First-principles data

| Crystal | Symmetry | Case | Functional | Remark | Result | expt. |
|---|---|---|---|---|---|---|
| SnS2 | - | sheet, under an in-plane biaxial strain of +1.2% | DFT (LDA) | - | valence band maximum below the vacuum level 6.97 eV | - |
| Hf2MoCo6Al3 | P4/mmm | +2.4% biaxial strain in the (001) plane | PBEsol+DMFT | - | long-time d-shell moment in the paramagnet (maximum over sites) 0.678 Bohr magnetons; largest instantaneous d-shell moment m_inst 1.814 Bohr magnetons; quasi-particle mass in units of the bare band mass 1.749 | - |
| cubic LiTlGeF6 | F-43m | - | PET-MAD-S 1.6 (machine-learned potential) | - | ΔEf -2.67 eV atom⁻¹ | - |
| CuInTe2 | I-42d | +2% biaxial strain in the (001) plane | DFT (r2SCAN) | - | cell volume per atom 30.8 Å³/atom | unstrained CuInTe2 (I-42d): volume 29.33 Å³/atom (diffraction) |
| tetragonal Nb6MoRu | I4/mmm | applied [110]–[001] shear of +3.6% | DFT (r2SCAN) | - | electronic density of states near the Fermi level (within about 0.2 eV) 0.628 states/eV per atom; strain energy per atom 4.408 meV atom⁻¹; stress in shear 2.507 GPa | - |
| C4H5N3O2 | P1 | - | r²SCAN+D3(BJ) | - | cell volume per atom 9.3 Å³/atom | volume 9.69 Å³/atom (105 K, diffraction) |
| orthorhombic BaCaZn2Sn2 | Imm2 | external pressure of 1 GPa | optPBE-vdW | - | electronic density of states near the Fermi level (within about 0.4 eV) 0.316 states/eV per atom | - |
| post-aragonite CaCO3 | Pmmn | - | DFT (LDA) | - | calculated bandgap energy 4.14 eV | - |
| hexagonal UFe3B2 | P6/mmm | +4.5% (0001) biaxial strain | PBEsol+SOC | - | electronic density of states near the Fermi level (within about 0.2 eV) 0.898 states/eV per atom; strain energy per atom 62.51 meV atom⁻¹; average of the two in-plane principal stresses (tension taken as positive) 19.96 GPa | - |
| Cr3Co4Sn2 | P-3m1 | - | PET-OMat-S (machine-learned potential) | not the ground state | G_VRH 58.29 GPa; E_VRH 155.9 GPa; elastic modulus C11 260.1 GPa; elastic modulus C12 114.0 GPa; elastic modulus C13 96.04 GPa; elastic modulus C33 303.6 GPa | - |
| trigonal AuCuIn2Bi4 | P3m1 | +0.5% (0001) biaxial strain | PET-OMat-S (machine-learned potential) | - | cell volume per atom 28.6 Å³/atom | - |
| orthorhombic NbWRuCu5 | Pmm2 | - | DFT (r2SCAN) | - | mass density 10.83 g cm⁻³; mean NN distance 2.571 angstrom; lattice constant a 3.679 angstrom; length of lattice vector b 3.957 angstrom; cell length c 7.327 angstrom; mean distance d_avg of the 12 nearest atoms from the Cu site 2.665 angstrom | - |
| tetragonal Pt4Ag3Sn | I4/mmm | -1.2% (110) biaxial strain | DFT (r2SCAN) | - | R at 589 nm 57.93 %; refractive index at 589 nm 2.500; extinction coefficient k at 589 nm 3.394; refractive index at 193 nm 1.521; extinction coefficient k at 193 nm 1.661 | - |
| orthorhombic NiAgCu12Ge2 | Imm2 | -3.6% (001) biaxial strain | DFT (PBEsol) | - | cell volume per atom 11.7 Å³/atom | - |
| orthorhombic TaMo3 | Immm | +2% uniaxial deformation along [001] | DFT (r2SCAN) | - | longest Ta bond length in the first coordination shell 2.823 angstrom; average lateral strain -0.619 % | - |
| monoclinic Hf2ZrTiSi4 | Pm | -4.5% uniaxial deformation along [100] | DFT (r2SCAN) | - | calculated bandgap energy 0.00 eV | - |
| rhombohedral AgAu2Sn4 | R-3m | - | DFT (PBEsol) | - | cell volume per atom 23.5 Å³/atom | - |
| CdZn5S6 | R3 | - | DFT (PBEsol) | - | calculated bandgap energy 1.88 eV | - |
| Nb3TeI7 | P3m1 | +0.8% uniaxial strain along [11-20] | r²SCANh | - | calculated bandgap energy 1.18 eV | - |
| orthorhombic VFe5 | Cmmm | - | N12 | doubtful | ΔEf -0.07 eV atom⁻¹ | - |
| tetragonal In3AlAs2Sb2 | P-4m2 | - | vdW-DF-cx | doubtful: it includes the strain energy of another functional's geometry | ΔEf -0.12 eV atom⁻¹ | - |
| rhombohedral RuCoNi2Si8 | R-3m | uniaxial [1-100] strain of -3%, laterally clamped | DFT (PBEsol) | - | calculated bandgap energy 0.00 eV | - |
| orthorhombic NiPtCuAl3 | Pmm2 | external pressure of 7.5 GPa | SG4 | - | electronic density of states near the Fermi level (within about 0.2 eV) 0.415 states/eV per atom | - |
| tetragonal InAl4NSb4 | I-4 | external pressure of 1 GPa | DFT (r2SCAN) | - | ΘD (elastic) 315.8 K | - |